Calculated properties

Compound	Space group	Case	Method	Volume per atom [Å³/atom]	expt.
monoclinic CdZnSeTe	Cc, no. 9	-	HSE	28.8	-
cubic CaSiO3 perovskite	-	-	MACE-MPA-0 (machine-learned potential)	9.4	CaSiO3 (P-1): volume = 12.18 Å³/atom (diffraction)
Cd4MgS5	R3m	-	PET-OMat-S (machine-learned potential)	25.5	-
TiMoZnAl	Pmmm	-	GGA-PBEsol	14.7	-
MgInBr2Cl	P4/mmm	+1% uniaxial strain along [110]	LAK	28.6	-
cinnabar-type HgO	-	+0.8% uniaxial deformation along [0001]	HSE06+D3	17.3	unstrained HgO (Imm2): volume = 16.13 Å³/atom (diffraction)
monoclinic BaMgB2O5	C2, no. 5	-1% isotropic strain within the (100) plane	SevenNet-0+D3(BJ) (machine-learned potential)	13.0	-
rhombohedral CaCd2ZnSe4	R3m, no. 160	at 4 GPa	PET-MAD-S 1.6 (machine-learned potential)	26.7	-